DFT (r2SCAN) gives monoclinic SnHgCu2S2TeSe in Cm a density of 6.135 g cm⁻³, an average nearest-neighbor distance of 2.424 Å, a unit cell dimension a of 8.236 Å, a unit-cell edge length b of 8.219 Å, a unit cell dimension c of 7.026 Å and a conventional unit cell angle β of 125.3 deg.
DFT (r2SCAN) predicts that monoclinic ordered AlP0.6As0.4 in C2 has a density of 2.925 g cm⁻³, an average nearest-neighbor distance of 2.390 Å, a unit cell dimension a of 12.42 Å, a unit-cell edge length b of 5.557 Å, a unit cell dimension c of 8.784 Å and a conventional unit cell angle β of 135.0 deg.
DFT (r2SCAN) predicts that trigonal Au3V2Nb2 in P3m1 (remark: not the ground state; doubtful: two programs disagree under PBEsol) has a density of 12.16 g cm⁻³.
DFT (r2SCAN) predicts that monoclinic ZnCdMg2Se3S in Cm has a density of 4.093 g cm⁻³, an average nearest-neighbor distance of 2.472 Å, a unit cell dimension a of 15.29 Å, a unit-cell edge length b of 4.135 Å, a unit cell dimension c of 7.184 Å and a conventional unit cell angle β of 117.8 deg.
DFT (r2SCAN) predicts that hexagonal CuCaP in P6_3/mmc has a density of 4.066 g cm⁻³, an average nearest-neighbor distance of 2.558 Å, a unit cell dimension a of 4.011 Å, a unit cell dimension c of 7.892 Å and an average of the 12 shortest interatomic distances from the Ca site of 3.042 Å. In the lab, it shows a = 4.06, c = 7.811 Å (powder XRD).
DFT (PBEsol) predicts that Na2SrOsO6 in Fm-3m has a density of 4.566 g cm⁻³, an average nearest-neighbor distance of 2.139 Å, a unit cell dimension a of 8.484 Å and an average of the 12 shortest interatomic distances from the Na site of 3.011 Å.
DFT (r2SCAN) gives orthorhombic Al5PBi2Sb2 in Imm2 a density of 4.832 g cm⁻³, an average nearest-neighbor distance of 2.619 Å, a unit cell dimension a of 4.318 Å, a unit-cell edge length b of 4.318 Å, a unit cell dimension c of 30.50 Å and an average of the 4 shortest interatomic distances from the Bi site of 2.712 Å.
DFT (r2SCAN) predicts that rhombohedral Be3Sr3Sb2AsH3 in R3 has a density of 4.638 g cm⁻³, an average nearest-neighbor distance of 1.955 Å, a unit cell dimension a of 7.203 Å, a unit cell dimension c of 14.62 Å, an average distance between As and its 3 nearest neighbours of 2.331 Å and an average distance between Sb and its 3 nearest neighbours of 2.539 Å.
DFT (r2SCAN) gives Cd4Se3S in P-43m a density of 5.325 g cm⁻³, an average nearest-neighbor distance of 2.599 Å, a unit cell dimension a of 6.074 Å, an average distance between S and its 4 nearest neighbours of 2.567 Å and an average distance between Se and its 4 nearest neighbours of 2.652 Å.
hybrid DFT (HSE06) gives Zn2Cd4Te5Se in Cm a density of 5.603 g cm⁻³, an average nearest-neighbor distance of 2.685 Å, a unit cell dimension a of 22.17 Å, a unit-cell edge length b of 4.486 Å, a unit cell dimension c of 7.786 Å and a conventional unit cell angle β of 96.78 deg.
DFT (r2SCAN) gives monoclinic BaGeAs2O8 in C2/m a density of 4.823 g cm⁻³, an average nearest-neighbor distance of 1.787 Å, a unit cell dimension a of 8.106 Å, a unit-cell edge length b of 5.324 Å, a unit cell dimension c of 7.813 Å and a conventional unit cell angle β of 94.99 deg.
DFT (r2SCAN) gives monoclinic SnHgAg2Se2S2 in C2 a density of 5.974 g cm⁻³, an average nearest-neighbor distance of 2.508 Å, a unit cell dimension a of 13.48 Å, a unit-cell edge length b of 5.867 Å, a unit cell dimension c of 5.901 Å and a conventional unit cell angle β of 115.6 deg.
DFT (r2SCAN) predicts that orthorhombic SiPb in Iba2 has a density of 7.155 g cm⁻³, an average nearest-neighbor distance of 2.525 Å, a unit cell dimension a of 7.533 Å, a unit-cell edge length b of 7.575 Å, a unit cell dimension c of 7.655 Å and an average of the 4 shortest interatomic distances from the Pb site of 2.817 Å.
DFT (r2SCAN) gives VRuAgAu in Pmmm (remark: doubtful) a density of 12.25 g cm⁻³, an average nearest-neighbor distance of 2.691 Å, a unit cell dimension a of 3.772 Å, a unit-cell edge length b of 3.839 Å, a unit cell dimension c of 4.278 Å and an average of the 12 shortest interatomic distances from the Ag site of 2.806 Å.
DFT (r2SCAN) gives SiSe2 in P41212 a density of 4.686 g cm⁻³, an average nearest-neighbor distance of 2.378 Å, a unit cell dimension a of 6.133 Å, a unit cell dimension c of 7.011 Å and an average of the 4 shortest interatomic distances from the Si site of 2.383 Å. Experiment gives SiSe2 (Ibam) a density of 3.65 g/cm³.
DFT (r2SCAN) gives VAsP in C2/m a density of 5.799 g cm⁻³, an average nearest-neighbor distance of 2.445 Å, a unit cell dimension a of 8.732 Å, a unit-cell edge length b of 3.200 Å, a unit cell dimension c of 7.345 Å and a conventional unit cell angle β of 118.9 deg.